formula  space group  case  lab value  method  remark  result
ordered CsCuClI0.5Br0.5  Amm2  uniaxial [001] strain of +4.5%, laterally clamped  -  PET-MAD-S 1.6 (machine-learned potential)  without LO-TO splitting  highest optical phonon frequency at Γ 236 cm^-1
monoclinic silver(I) carbonate  -  [001]–[010] shear strain: +0.75%  -  HISS  -  wavenumber of the lowest-lying optical phonon at the Brillouin zone centre (negative if imaginary) 20.14 cm^-1
B3N2P  Imm2  -  -  r²SCAN  -  V/N 7.7 Å³ per atom
Ba2CoAuN  P4/mmm  -  -  SOGGA  -  wavenumber of the lowest-lying optical phonon at the Brillouin zone centre (negative if imaginary) 27.78 cm^-1
InAl2N3  P-3m1  pressure: 9 GPa  -  RS-DDH  -  theoretical bandgap 4.20 eV
dihafnium sulfide (Hf2S)  P63/mmc  ε_biax = -1.5% in the (0001) plane  -  PBEsol  doubtful  DOS within ~0.2 eV of EF 0.512 states/eV per atom
YHOSe  P21/m  -4.5% biaxial (001) strain at constant perpendicular cell length  -  PBEsol  -  wavenumber of the lowest-lying optical phonon at the Brillouin zone centre (negative if imaginary) 93.46 cm^-1
La2Ni3Ga  P-6m2  -  -  LDA  -  formation enthalpy -0.40 eV atom⁻¹
Ti3Ir2Pt  P4/mmm  +2.4% biaxial strain in the (001) plane  -  r²SCAN  -  out-of-plane strain normal to (001) -2.900 %
TiRuAl2  P4/mmm  -  -  r²SCAN  -  bulk modulus K 152 GPa
2H-carborundum  P63mc  uniaxial strain ∥ [11-20]: +0.5%  unstrained SiC (2H, P63mc): band gap = 3.2 eV  TASK  -  theoretical bandgap 3.04 eV
BaSBr  Immm  -  -  PET-OMAD-S+D3(BJ) (machine-learned potential)  -  formation enthalpy -2.04 eV atom⁻¹
Sn2O3  P21/c  -  -  TASK  -  theoretical bandgap 2.20 eV
Si3C  Imm2  ε_biax = -4.5% in the (001) plane  -  r²SCAN  -  V/N 14.0 Å³ per atom
Mo2In3Sb  Fmm2  -  -  PBEsol  -  formation enthalpy 0.13 eV atom⁻¹
Mg2Zn3CdSe4Te2  P1  -  -  PBEsol  -  V/N 26.4 Å³ per atom
NaLiPdF6  P312  -  -  RPA@r2SCAN  -  formation enthalpy -2.15 eV atom⁻¹
NaCa2AsO  P4/mmm  -  -  r²SCAN  -  V/N 19.4 Å³ per atom
ordered Sn0.5Si0.125Ge0.375  Cm  uniaxial strain ∥ [001]: -0.5%  -  r²SCAN  -  wavenumber of the lowest-lying optical phonon at the Brillouin zone centre (negative if imaginary) 41.95 cm^-1
Co2WSi3  P-4m2  -  -  PBEsol  without LO-TO splitting  highest optical phonon frequency at Γ 408 cm^-1
chalcopyrite silver aluminum disulfide  I-42d  ε_biax = -1.2% in the (001) plane  unstrained AgAlS2 (I-42d): volume = 20.80 Å³/atom (diffraction)  PBEsol  -  V/N 20.5 Å³ per atom
Zr2ZnGe  P4/mmm  -  -  r²SCAN  -  theoretical bandgap 0.00 eV
ordered Cd0.5Zn0.5GeO2  Pm  -  -  LDA  doubtful: it relaxed to a cell whose proportions differ from the given one's by over 8%  hole effective mass mh* harmonically averaged over directions 1.004 m_0; highest zone-center phonon frequency of the computed cell 662.5 cm^-1
ordered Hf0.5Zr0.5Si0.5Ge0.5O4  I-4m2  -  -  vdW-DF3-opt2  -  theoretical bandgap 4.73 eV
ZrWS2Te2  P3m1  pressure: 6 GPa  -  r2SCAN+rVV10  without LO-TO splitting  highest optical phonon frequency at Γ 400 cm^-1
BaInAlTe4  P4/nbm  -  -  PBEsol  doubtful  relative permittivity εr (electronic contribution, averaged over directions) 8.367; n∞ (orientational average) 2.893
MgCdZnTe3  Cm  -  -  PBEsol  -  wavenumber of the lowest-lying optical phonon at the Brillouin zone centre (negative if imaginary) 40.22 cm^-1; relative permittivity εr (electronic contribution, averaged over directions) 7.618; mean κ_lat (T = 300 K) 5.259 W m-1 K-1; mean κ_lat of the monoisotopic crystal at room temperature 5.365 W m-1 K-1; n∞ (orientational average) 2.760
Li2NbSbO6  R-3  -  -  r²SCAN  -  V/N 10.5 Å³ per atom
YTlTe2  R-3m  -  -  PBEsol  doubtful  relative permittivity εr (electronic contribution, averaged over directions) 10.72; n∞ (orientational average) 3.275
Y2RuSi2  P4/mbm  -  -  PET-OMAD-S (machine-learned potential)  -  formation enthalpy -0.83 eV atom⁻¹
L10 manganese aluminum  -  uniaxial strain ∥ [100]: +1%  -  r²SCAN  -  total magnetic moment per atom 1.35 Bohr magnetons per atom
ordered MgS0.8Se0.2  C2/m  -  -  PET-OMat-S (machine-learned potential)  -  GH 48.75 GPa; E_VRH 119.1 GPa; Poisson's ratio (Hill) 0.222; polycrystalline P-wave velocity 6.789 km/s; transverse elastic wave velocity in the polycrystal 4.059 km/s; Debye temperature from elastic wave velocities 506.1 K